compound & symmetry & system & functional & remark & result & measured \\
\hline
hexagonal NbTaN$_2$ & P$\bar{6}$m2, No. 187 & under +1.8% shear between [1$\bar{1}$00] and [0001] & r2SCAN & - & density of states N(E) averaged over approximately E$_F$ ± 0.2 eV 0.168 states/eV per atom; average Fermi velocity 4.628 10⁵ m/s & - \\
Pb7GeO8 & Cm & -2% biaxial strain in the (001) plane & rev-vdW-DF2 & - & average volume per atom 18 Å3/atom & - \\
tetragonal Cu$_2$CN$_2$ & I4/mmm, No. 139 & - & vdW-DF-cx & - & E$_f$ 0.4 eV/atom & - \\
tetragonal VO$_2$ & P4$_2$/mnm, No. 136 & in the unit cell of SnO$_2$ & PBE & without LO-TO splitting & ω$_{max}$(Γ) 426 1/cm & unstrained VO2 (low-temperature phase, P21/c): highest zone-centre phonon = 710 cm⁻¹ (infrared-active, E perpendicular to a_m, infrared spectroscopy) \\
3C-SiC & F$\bar{4}$3m, No. 216 & - & LAK & doubtful: it includes the strain energy of another functional's geometry & total energy with respect to the P$\bar{6}$m2 structure -477.4 meV per atom & - \\
hexagonal WMoS$_4$ & P$\bar{6}$m2, No. 187 & - & rev-vdW-DF2 & - & average volume per atom 18 Å3/atom & - \\
monoclinic RuTaS$_4$ & P2$_1$/c, No. 14 & under 5 GPa & PBE & - & average volume per atom 16 Å3/atom & - \\
tetragonal VRu$_2$HfO$_8$ & P$\bar{4}$m2, No. 115 & - & LAK & - & density of states N(E) averaged over approximately E$_F$ ± 0.4 eV 0.619 states/eV per atom & - \\
orthorhombic Sn$_2$GeSi & Pmm2, No. 25 & ε$_{biax}$ = -0.75% in the (001) plane & PBEsol & - & maximum distance from Si to its first-shell neighbors 2.591 Å; perpendicular strain ε$_⊥$ along the (001) normal 0.671 % & - \\
NaLiFe2P2 & P4mm & - & MACE-MPA-0 (machine-learned potential) & - & C44 25.82 GPa & - \\
orthorhombic InNi$_2$Sb & Pmma, No. 51 & - & PBE & - & E$_f$ -0.2 eV/atom & - \\
W2SSe2Te & Cm & +1.2% shear strain between [001] and [010] & rev-vdW-DF2 & - & E(ε) − E(0) 0.698 meV per atom; τ$_{shear}$ 0.875 GPa & - \\
monoclinic BiPb & C2/m, No. 12 & ε$_{biax}$ = +0.8% in the (001) plane & PBE & - & cell parameter along the b axis 4.782 Å; lattice parameter c 7.315 Å; volumetric mass density 9.859 g/cc; average nearest-neighbor distance ⟨d$_{NN}$⟩ 3.194 Å; shortest bond length from Pb to its first coordination sphere 3.141 Å; maximum distance from Pb to its first-shell neighbors 3.433 Å & - \\
monoclinic AlGa$_3$InY$_3$N$_8$ & Pm, No. 6 & uniaxial [001] strain of +1% & PBE & - & a 5.997 Å; cell parameter along the b axis 3.472 Å; lattice parameter c 11.19 Å; volumetric mass density 5.201 g/cc; average nearest-neighbor distance ⟨d$_{NN}$⟩ 2.032 Å; shortest bond length from In to its first coordination sphere 2.136 Å & - \\
tetragonal CuNaSe & P4/nmm, No. 129 & uniaxial [110] strain of -1% & CHGNet 0.3.0 (machine-learned potential) & - & E(ε) − E(0) 0.158 meV per atom; longitudinal stress in uniaxial tension (+) or compression (−) -0.263 GPa & - \\
trigonal AlIn$_2$P$_2$As & P3m1, No. 156 & - & PBE+D4 & - & directionally averaged hole effective mass (harmonic mean) 0.146 m_0; G$_{VRH}$ 33.38 GPa; Hill-averaged Young's modulus 85.90 GPa; C11 117.3 GPa; C12 44.08 GPa & - \\
NbVO5 & Cm & - & PBE & - & theoretical minimum direct band gap 1.922 eV & - \\
wurtzite MgO & - & uniaxial [11$\bar{2}$0] strain of +0.8% & PBEsol & - & average lateral strain -0.407 % & - \\
monoclinic Cr$_2$Hg$_4$As$_3$I$_3$ & Pm, No. 6 & +1.5% biaxial (100) strain at constant perpendicular cell length & PBEsol & - & magnetic moment per atom 0.7 μB per atom & - \\
NiAs-type MoN & - & uniaxial [0001] strain of +2.4% & LDA & - & average volume per atom 10 Å3/atom & unstrained MoN (P63mc): volume = 10.01 Å³/atom (diffraction) \\
rhombohedral Al$_4$NiCo$_3$ & R3, No. 146 & - & PET-OMat-S (machine-learned potential) & - & C44 75.17 GPa & - \\
rhombohedral AlGaNSb & R3m, No. 160 & - & PBE & doubtful & average Fermi velocity 4.971 10⁵ m/s & - \\
rhombohedral BiLiO$_3$ & R$\bar{3}$c, No. 167 & - & PBE & - & E$_f$ -1.2 eV/atom & - \\
monoclinic Ni$_2$PtIrSi$_4$ & Pm, No. 6 & ε$_{biax}$ = +2% in the (100) plane & PBE & - & average volume per atom 14 Å3/atom & - \\